[GW (G0W0 from PBE)] rock-salt NaCl (space group Fm-3m): calculated band gap Eg = 8.06 eV; vs observed: band gap = 8.7 eV (single crystal, direct)
[DFT (PBEsol)] Ga7AlSb2PAs5 (space group Pm) (remark: doubtful: the gap is so narrow that the bands may be crossed or inverted): calculated band gap Eg = 0.04 eV
[HSE06 hybrid DFT] MgAl2N2 (space group R-3m, rhombohedral), (11-20) face, 6.1 Å thick: calculated band gap Eg = 1.53 eV
[WC] MoSi2-type Hf2Cu: calculated band gap Eg = 0.00 eV
[r2SCAN meta-GGA] Mg5In (space group P-62m, hexagonal), (10-10) face, 9.6 Å thick: calculated band gap Eg = 0.00 eV
[HSE06 hybrid DFT] Al2AsBi (space group R3m, rhombohedral): calculated band gap Eg = 0.34 eV
[HSE06@PBE] zinc-blende aluminum arsenide (space group F-43m, cubic), (110) face, 6.1 Å thick: calculated band gap Eg = 0.98 eV; vs observed: bulk AlAs (zincblende, F-43m): band gap = 2.13 eV (300 K)
[DFT (PBE)] LuInO3 (space group C2/m, monoclinic), (100) face, 17.5 Å thick: calculated band gap Eg = 2.02 eV
[r2SCAN meta-GGA] CdPbO2 (space group P4mm): calculated band gap Eg = 0.47 eV
[DFT-LDA] InAlO3 (space group R3c, rhombohedral), (11-20) face, 7.7 Å thick: calculated band gap Eg = 1.84 eV
[DFT-LDA] TiTaCoAl3 (space group Amm2, orthorhombic), (010) face, 5.6 Å thick: calculated band gap Eg = 0.00 eV
[AM05] MnP-type platinum monogermanide, (001) face, 9.1 Å thick: calculated band gap Eg = 0.00 eV; vs observed: bulk PtGe (Pnma): band gap = 0 eV (a metal, no gap)